Formula, Space group, Case, Method, Remark, Result, measured
AlGa2ScN4, Pmm2, -, r²SCAN+rVV10, -, onset of strong absorption (10 per μm) 3.982 eV; reflectance at 589 nm 17.74 %; refractive index at 589 nm 2.455; extinction coefficient at 589 nm 0.000; refractive index at 193 nm 2.432; extinction coefficient at 193 nm 1.902, -
Cd2K2STeSe, Cm, -, PBEsol, -, volume 31 Å³ per atom, -
Pb2SeS, P4/mmm, -, OFR2, -, volume 27 Å³ per atom, -
Ba2CoZnO2S2, P3m1, on the lattice of Sr2CoZnO2S2, optB88-vdW, -, magnetic moment 0.4 μB per atom, -
Sn2Ag2Ca3As4, P-3m1, lattice fixed to that of Ca3Ag2Sn2P4, LDA, -, density of states within about 0.4 eV of the Fermi level 0.160 states/eV per atom, -
Nb4Ta3, R3m, lattice fixed to that of Ta3Mo4, r2SCAN, -, calculated band gap 0.0 eV, -
HfAg3NaTe4, P-43m, "uniaxially strained by +2.4% along [001], zero transverse strain", SevenNet-0 (machine-learned potential), -, "energy relative to the unstrained cell 1.704 meV/atom; uniaxial stress, positive in tension 0.694 GPa", -
AlIr2Pt3, Cmmm, -, PBEsol, -, formation energy -0.3 eV per atom, -
CuCdCa2O4, Cmmm, -, PBEsol, -, formation energy -1.8 eV per atom, -
DyKO2, R-3m, -, SevenNet-0 (machine-learned potential), -, volume 16 Å³ per atom, -
Ga5Ir2Ba, Immm, -, LDA, doubtful: it includes the strain energy of another functional's geometry, formation energy -0.5 eV per atom, -
C13H11Br2N2Sb, Cm, at a pressure of 4 GPa, HSE06, -, volume 11 Å³ per atom, "C13H11Br2N2Sb (Cm) at ambient pressure: volume 12.23 Å³/atom (120 K, diffraction)"
InLiRb2H6, Fm-3m, -, MACE-MPA-0 (machine-learned potential), -, shear modulus (Hill average) 14.21 GPa; Young's modulus (Hill average) 35.79 GPa; Poisson's ratio (Hill average) 0.259; longitudinal speed of sound in a polycrystal 3.624 km/s; transverse speed of sound in a polycrystal 2.066 km/s; elastic Debye temperature 277.8 K, -
MoHfSr2O6, Fm-3m, lattice fixed to that of Ba2HfMoO6, r²SCAN+rVV10, "doubtful: the cells may be in different spin or electronic states, so their differences needn't come from the stated change", density of states within about 0.2 eV of the Fermi level 0.323 states/eV per atom, -
cooperite (PtS), -, -1.5% biaxial strain parallel to (001), PET-OMAD-S (machine-learned potential), without LO-TO splitting, highest zone-center phonon 463 cm⁻¹, -
Sc2ZrAs3, I4/mmm, -, LDA (VWN), -, density of states within about 0.2 eV of the Fermi level 0.311 states/eV per atom, -
Nb2CaSe6, C2/m, -, r2SCAN, -, hole mass (harmonic mean over directions) 0.460 m_e; shear modulus (Hill average) 16.54 GPa; Young's modulus (Hill average) 43.48 GPa; Poisson's ratio (Hill average) 0.314; longitudinal speed of sound in a polycrystal 3.649 km/s, -
LuCu2Si, Cmcm, +1% biaxial strain in the (100) plane, PBEsol, -, volume 15 Å³ per atom, -
InGaAlSb3, I4mm, -, r²SCAN-L, -, formation energy 0.0 eV per atom, -
Ni6Pt5PdFe2Mn2, Fmm2, -, PET-OMat-S (machine-learned potential), -, volume 13 Å³ per atom, -
PtNbSe2Te2, P-3m1, -, rVV10, -, formation energy -0.4 eV per atom, -
AgAuCl4, C2/m, on the lattice of AgAuBr4, r²SCAN+D3(BJ), -, median energy of the optical transitions 6.136 eV, -
Ag5MgP, P4/mmm, -, WC, -, density of states within about 0.2 eV of the Fermi level 0.327 states/eV per atom, -
ZnAg2GeSe2Te2, P1, -, PET-MAD-S 1.6 (machine-learned potential), without LO-TO splitting, highest zone-center phonon 267 cm⁻¹, -